DFT results

Task: estimate the GGA-PBE result for orthorhombic Co3NiSi8 (Cmmm, #65) (at a pressure of 16 GPa).
Answer: lattice constant a 7.412 Å, lattice constant b 10.46 Å, lattice constant c 3.694 Å, density 5.334 g/cm³, mean distance to the nearest neighbour 2.256 Å and shortest distance from Ni to its first shell of neighbours 2.280 Å

Q: What does LDA give for rhombohedral HgZnSe2 (R3m, #160) (remark: without LO-TO splitting)?
A: The highest zone-center phonon is 217 cm⁻¹.

Task: estimate the GGA-PBE result for cubic InPb2BiO6 (Fm-3m, #225).
Answer: volume 15.1 Å³ per atom

Q: What does GGA-PBE give for rhombohedral MnHgTe2 (R3m, #160) (remark: not the ground state)?
A: The largest spin moment on one atom is 4.127 μB.

Q: What does GGA-PBEsol give for rhombohedral In2NSb (R3m, #160)?
A: The formation energy is 0.13 eV per atom.

Task: estimate the LDA result for orthorhombic lanthanum oxide (La2O3) (Pbcn, #60) (remark: doubtful: it includes the strain energy of another functional's geometry).
Answer: energy relative to the Ia-3 structure 52.92 meV/atom

As measured, TiAs (P63/mmc) has a formation enthalpy of -35.8 kcal/mol (298 K).
Q: What does SCAN give for TiAs (F-43m) (remark: doubtful: it includes the strain energy of another functional's geometry)?
A: The formation energy is -0.38 eV per atom.

Experiment gives Mg2Sn (Fm-3m) at ambient pressure a volume of 25.80 Å³/atom (diffraction).
Task: estimate the PET-OMat-S (machine-learned potential) result for antifluorite magnesium stannide (at a pressure of 4.5 GPa).
Answer: volume 24.0 Å³ per atom

Q: What does LDA give for a sheet of InSe?
A: The lowest optical phonon at the zone centre (negative if imaginary) is 36.76 cm⁻¹.

Q: What does GGA-PBE give for orthorhombic TiGe3O8 (Immm, #71)?
A: The lowest optical phonon at the zone centre (negative if imaginary) is 91.94 cm⁻¹ and the mean electronic relative permittivity is 5.328.

Q: What does Tersoff (force field) give for orthorhombic SiGe7 (Pmm2, #25) (+2.25% [100]/[010] shear strain) (remark: without LO-TO splitting)?
A: The highest zone-center phonon is 424 cm⁻¹.

Task: estimate the rev-vdW-DF2 result for CdZnTe2 (P3m1) (-1% uniaxial strain along [11-20]).
Answer: volume 32.7 Å³ per atom

Task: estimate the r²SCAN result for NbSiC2 (P3m1).
Answer: density of states within about 0.2 eV of the Fermi level 0.209 states/eV per atom

Q: What does LDA give for orthorhombic SnPbZr2O6 (Pmm2, #25) ([010] axis strained uniaxially by +1.5%)?
A: The hole mass (harmonic mean over directions) is 0.585 m_e.

Q: What does r²SCAN give for monoclinic Ag3Fe2TaO6 (C2/m, #12)?
A: The magnetic moment is 0.00 μB per atom.

Task: estimate the PBEsol+D3 result for monoclinic InGa2Al3P6 (Cm, #8) ([001] axis strained uniaxially by -1.6%).
Answer: electron effective mass 0.36 electron masses

Task: estimate the GGA-PBE result for tetragonal Cu2TlSe2 (I4/mmm, #139).
Answer: density of states within about 0.2 eV of the Fermi level 0.487 states/eV per atom

Experiment gives GeSe (Pnma) a smallest direct gap of 1.15 eV (single crystal, room-temperature absorption).
Task: estimate the HSE06@PBE result for orthorhombic germanium selenide.
Answer: calculated smallest direct gap 1.460 eV

Task: estimate the GGA-PBEsol result for tetragonal Pt2IrIn (P4/mmm, #123).
Answer: bulk modulus 247 GPa

Task: estimate the r²SCAN result for tetragonal La2CH2 (I-4m2, #119) (at a pressure of 6 GPa).
Answer: change in volume -15.58 %

Task: estimate the optB88-vdW result for cubic RhAl3 (Pm-3m, #221).
Answer: bulk modulus 130 GPa

Task: estimate the GGA-PBE result for Rb2PbSnI6 (P4/mmm) (remark: without LO-TO splitting).
Answer: highest zone-center phonon 110 cm⁻¹

Q: What does GGA-PBEsol give for hexagonal molybdenum mononitride (MoN) (P-62m, #189) (same cell size and shape as TaN)?
A: The density of states within about 0.2 eV of the Fermi level is 0.947 states/eV per atom.

Q: What does GGA-PBEsol give for Cd4SSeTe2 (P3m1) (-1% uniaxial strain along [0001])?
A: The lattice constant a is 4.418 Å, the lattice constant c is 14.25 Å, the density is 5.625 g/cm³, the mean distance to the nearest neighbour is 2.656 Å, the shortest distance from Cd to its first shell of neighbours is 2.520 Å and the longest distance from Cd to its first shell of neighbours is 2.807 Å.